Computed values

Crystal	Symmetry	System	Theory	Remark	Result	experimental value
α-Cr<sub>2</sub>O<sub>3</sub>	-	-	MACE-MPA-0 (machine-learned potential)	-	volume per atom 10.3 A^3/atom	volume = 9.64 Å³/atom (diffraction)
Ag2GaAlO4	C2/m	-	rSCAN	-	m<sub>e</sub>* 0.28 m0	-
wurtzite GaAs	P63mc	-	LDA	-	volume per atom 22.3 A^3/atom	GaAs (F-43m): volume = 22.59 Å³/atom (diffraction)
MgTl<sub>2</sub>As<sub>2</sub>	R-3m, no. 166	in the MgAl<sub>2</sub>As<sub>2</sub> lattice	GGA-PBE	without LO-TO splitting	highest-frequency Γ mode without LO–TO splitting 272 1/cm	-
Fe<sub>3</sub>Co<sub>2</sub>Ni<sub>7</sub>	P-4m2, no. 115	+1.2% (001) biaxial strain	PW91	-	magnetic moment per atom 1.34 μB/atom	-
Hf<sub>3</sub>Zr<sub>3</sub>WN<sub>7</sub>	I4mm, no. 107	-	GGA-PBE	-	density ρ 11.11 g/cm³; average nearest-neighbour interatomic distance 2.239 angstrom; unit-cell parameter a 3.203 angstrom; unit cell dimension c 31.79 angstrom; avg. NN distance at the W site (6 neighbors) 2.261 angstrom	-
HfSn<sub>2</sub>S<sub>5</sub>Se	P3m1, no. 156	-	PBE+D3(BJ)	-	m<sub>e</sub>* 0.48 m0	-
Mg<sub>2</sub>ZnO<sub>3</sub>	P-3m1, no. 164	+0.8% [1-100] uniaxial strain	MACE-MPA-0 (machine-learned potential)	-	volume per atom 9.9 A^3/atom	-
CdMg<sub>2</sub>SeTe<sub>2</sub>	P3m1, no. 156	-	GGA-PBEsol	-	B<sub>0</sub> 41 GPa	-
MgSnN2	R3m	at 10 GPa	HSE	-	calculated minimum vertical band gap 0.914 eV	MgSnN2 (alloy, Fm-3m) at ambient pressure: band gap = 2.3 eV
HfSnS<sub>4</sub>	-	sheet, +3% uniaxial strain along the shortest lattice vector	PET-MAD-S 1.6 (machine-learned potential)	-	total energy per atom referenced to zero strain 7.503 meV/atom; 2D uniaxial stress σ (positive in tension) 2.027 N/m	-
GeSc2Se2Te2	Imm2	-	PET-OMat-S (machine-learned potential)	-	volume per atom 26.8 A^3/atom	-
In<sub>3</sub>Ge	Fm-3m, no. 225	-	LDA	-	heat of formation 0.11 eV per atom	-
LuScSi<sub>2</sub>O<sub>7</sub>	C2, no. 5	+2.4% (100) biaxial strain	optB88-vdW	-	m<sub>e</sub>* 2.40 m0	-
RuIrCo	Imm2	-	GGA-PBE	-	N(E) within ~0.2 eV of E<sub>F</sub> 1.147 states/eV per atom; Fermi-surface average of v<sub>F</sub> 3.771 10⁵ m/s; spin polarisation near the Fermi level -19.77 %; max. atomic spin moment m<sub>s</sub> 0.927 μB	-
Ta<sub>2</sub>TiC<sub>2</sub>Si	I4mm, no. 107	-	GGA-PBE	-	N(E) within ~0.2 eV of E<sub>F</sub> 0.269 states/eV per atom	-
SiC	P6<sub>3</sub>/mmc, no. 194	-	GFN1-xTB (tight binding)	-	energy difference ΔE with respect to the wurtzite phase 827.2 meV/atom	-
ordered Sn<sub>0.5</sub>Ge<sub>0.5</sub>Se	-	sheet, +2% uniaxial strain along the shortest lattice vector	rev-vdW-DF2	-	calculated energy gap 1.16 eV	-
Ta2SiGe	Pmm2	-	GGA-PBEsol	-	N(E) within ~0.2 eV of E<sub>F</sub> 0.361 states/eV per atom; Fermi-surface average of v<sub>F</sub> 6.923 10⁵ m/s; Voigt–Reuss–Hill shear modulus 55.33 GPa; Young's modulus (Voigt–Reuss–Hill average) 151.1 GPa; Poisson's ratio (Voigt–Reuss–Hill average) 0.366; polycrystalline P-wave velocity 4.675 km s⁻¹	-
SnZrNb<sub>2</sub>O<sub>8</sub>	Pmm2, no. 25	in the SnZrTi<sub>2</sub>O<sub>8</sub> lattice	GGA-PBE	doubtful	N(E) within ~0.4 eV of E<sub>F</sub> 0.481 states/eV per atom	-
Ca<sub>2</sub>OF<sub>2</sub>	Cmmm, no. 65	-	TPSS	-	m<sub>e</sub>* 0.64 m0	-
MgCd<sub>2</sub>PAs	P3m1, no. 156	+1.2% [11-20] uniaxial strain	GGA-PBEsol	without LO-TO splitting	highest-frequency Γ mode without LO–TO splitting 218 1/cm	-
chalcopyrite CuGaSe<sub>2</sub>	-	P = 2 GPa	SevenNet-l3i5 (machine-learned potential)	without LO-TO splitting	highest-frequency Γ mode without LO–TO splitting 243 1/cm	CuGaSe2 (chalcopyrite, I-42d) at ambient pressure: highest zone-centre phonon = 273 cm⁻¹ (single crystal, E mode, Raman)
ordered Hf<sub>0.25</sub>Zr<sub>0.75</sub>Se<sub>2</sub>	P-4m2, no. 115	-	SevenNet-l3i5+D3(BJ) (machine-learned potential)	-	heat of formation -1.11 eV per atom	-